rhombohedral IrMg3O6 (R-3) / r²SCAN, Reuss's bound at 300 K / Reuss bulk modulus KR at room temperature (r2SCAN) 136.4 GPa
Nb9Co4Ge (I4/mcm) / r²SCAN, Reuss's bound at 300 K / Reuss bulk modulus KR at room temperature (r2SCAN) 176.3 GPa
orthorhombic Si6TiW2 (C222) / r²SCAN, Reuss's bound at 300 K / Reuss bulk modulus KR at room temperature (r2SCAN) 197.0 GPa
Ni2GeO4 (Fd-3m) / r²SCAN, Reuss's bound at 300 K / Reuss bulk modulus KR at room temperature (r2SCAN) 202.6 GPa [observed: bulk modulus = 203 GPa]
rhombohedral Co2NiV (R-3m) / r²SCAN, Reuss's bound at 300 K / Reuss bulk modulus KR at room temperature (r2SCAN) 194.2 GPa
tetragonal Al4CoCu3 (P4/mmm) / r²SCAN, Reuss's bound at 300 K / Reuss bulk modulus KR at room temperature (r2SCAN) 137.3 GPa
monoclinic Al2Ge3La2 (C2/m) / r²SCAN, Reuss's bound at 300 K / Reuss bulk modulus KR at room temperature (r2SCAN) 67.4 GPa
orthorhombic Co2Ni3Th (Cmmm) / r²SCAN, Reuss's bound at 300 K / Reuss bulk modulus KR at room temperature (r2SCAN) 154.2 GPa
tetragonal GaO4ScZn (P4122) / r²SCAN, Reuss's bound at 300 K / Reuss bulk modulus KR at room temperature (r2SCAN) 172.1 GPa
tau-boride B6Hf2Ni21 / r²SCAN, Reuss's bound at 300 K / Reuss bulk modulus KR at room temperature (r2SCAN) 233.8 GPa
tetragonal Cu3SbSe4 (I-42m) / r²SCAN, Reuss's bound at 300 K / Reuss bulk modulus KR at room temperature (r2SCAN) 62.0 GPa
rhombohedral CN4Ti5 (R-3m) / r²SCAN, Reuss's bound at 300 K / Reuss bulk modulus KR at room temperature (r2SCAN) 277.0 GPa
orthorhombic Li4ZrO4 (lithium orthozirconate) (Cmcm) / r²SCAN, Reuss's bound at 300 K / Reuss bulk modulus KR at room temperature (r2SCAN) 68.6 GPa
tetragonal BCu2InSe4 (I-4) / r²SCAN, Reuss's bound at 300 K / Reuss bulk modulus KR at room temperature (r2SCAN) 71.5 GPa
monoclinic Ag3F6Zn (P21/c) / r²SCAN, Reuss's bound at 300 K / Reuss bulk modulus KR at room temperature (r2SCAN) 66.2 GPa
tetragonal BeGeP2 (I-42d) / r²SCAN, Reuss's bound at 300 K / Reuss bulk modulus KR at room temperature (r2SCAN) 88.4 GPa
orthorhombic SrTa2O6 (strontium metatantalate) (Pnma) / r²SCAN, Reuss's bound at 300 K / Reuss bulk modulus KR at room temperature (r2SCAN) 131.0 GPa
monoclinic MgO9Sb4 (P2/c) / r²SCAN, Reuss's bound at 300 K / Reuss bulk modulus KR at room temperature (r2SCAN) 89.3 GPa
hexagonal Ca3SiO5 (tricalcium silicate) (P63mc) / r²SCAN, Reuss's bound at 300 K / Reuss bulk modulus KR at room temperature (r2SCAN) 97.2 GPa
rock-salt yttrium monocarbide / r²SCAN, Reuss's bound at 300 K / Reuss bulk modulus KR at room temperature (r2SCAN) 125.0 GPa
orthorhombic Ga3LaO7Sr (Cmm2) / r²SCAN, Reuss's bound at 300 K / Reuss bulk modulus KR at room temperature (r2SCAN) 102.9 GPa
delta′-niobium nitride / r²SCAN, Reuss's bound at 300 K / Reuss bulk modulus KR at room temperature (r2SCAN) 323.2 GPa [observed: NbN (hexagonal epsilon-NbN, P63/mmc): bulk modulus = 373.3 GPa (ceramic, 300 K, ultrasonic interferometry)]
cubic LiMgP (P-43m) / r²SCAN, Reuss's bound at 300 K / Reuss bulk modulus KR at room temperature (r2SCAN) 47.6 GPa
tetragonal B2C2Gd (P4/mbm) / r²SCAN, Reuss's bound at 300 K / Reuss bulk modulus KR at room temperature (r2SCAN) 151.8 GPa